Calculated properties

compound & space group & system & measured & theory & remark & highest Γ-point phonon frequency [cm⁻¹] \\
\hline
trigonal InAl$_3$P$_3$Bi & P3m1 & at 4.5 GPa & - & r2SCAN & without LO-TO splitting & 464 \\
NaTl3Br4 & Cmmm & - & - & PBEsol & without LO-TO splitting & 115 \\
2H-SnS2 & P-3m1 & -0.8% biaxial strain in the (10-10) plane & unstrained SnS2 (P-3m1): highest zone-centre phonon = 339 cm⁻¹ (single crystal, room-temperature far-infrared reflectivity) & HSE06+D3 & without LO-TO splitting & 355 \\
CaMg2Hg2 & I4/mmm & - & - & PBEsol & without LO-TO splitting & 268 \\